formula	symmetry	system	method	V/N [Å3/atom]	measured
Sr2KTl3O4	#8	-	MACE-MPA-0+D3(BJ) (machine-learned potential)	21	-
AuCuIn2Se4	I-4	-	CAM-B3LYP	26	-
Cu2HgI4	#111	-	GFN1-xTB (tight binding)	34	volume = 32.40 Å³/atom (diffraction)
Hf8AlPb3	#89	-	PBEsol	22	-
ZnSb2	#33	-	r²SCAN	31	-
NaAlSi	P-6m2	-	GAM	24	NaAlSi (P4/nmm): volume = 21.03 Å³/atom (diffraction)
LuScGe2O7	#5	-	r²SCAN	13	-
MoRh2	#63	-	PBEsol	14	-
Pt2PdAl	#127	-	r²SCAN	15	-
sphalerite ZnSe	-	uniaxial strain ∥ [111]: +1.5%	Stillinger-Weber (force field)	23	unstrained ZnSe (F-43m): volume = 22.55 Å³/atom (diffraction)
MgYIr2Ga2	P-3m1	+1% biaxial strain in the (0001) plane	SCAN+rVV10	17	-
rutile MgF2	-	-	r²SCAN	11	volume = 10.88 Å³/atom (diffraction)
delafossite ScCuO2	R-3m	+0.5% biaxial strain in the (11-20) plane	r2SCAN0	13	unstrained ScCuO2 (R-3m): volume = 12.75 Å³/atom (diffraction)
AgTeO	#1	biaxially strained by -1% in the (001) plane	r2SCAN-L	20	-
ordered Mg0.5Zn0.5Te	#122	biaxially strained by +0.5% in the (110) plane	PBEsol	31	-
KScC2O6	#148	-	vdW-DF2	13	-